Simulation summary

| Formula | Space group | System | Functional | Result | experiment |
|---|---|---|---|---|---|
| BeGa2SiN4 | I-4, no. 82 | - | r2SCAN meta-GGA | ΔEf -1.00 eV per atom | - |
| WTcSi | Pnma, no. 62 | - | r2SCAN meta-GGA | V/N 14.2 A^3/atom | - |
| NaGaH4 | Cmcm | - | r2SCANh | V/N 13.0 A^3/atom | volume = 13.32 Å³/atom (diffraction) |
| Mg2Zr5O12 | P-1 | (112) surface | r2SCAN meta-GGA | surface energy σ 0.94 J/m2 | - |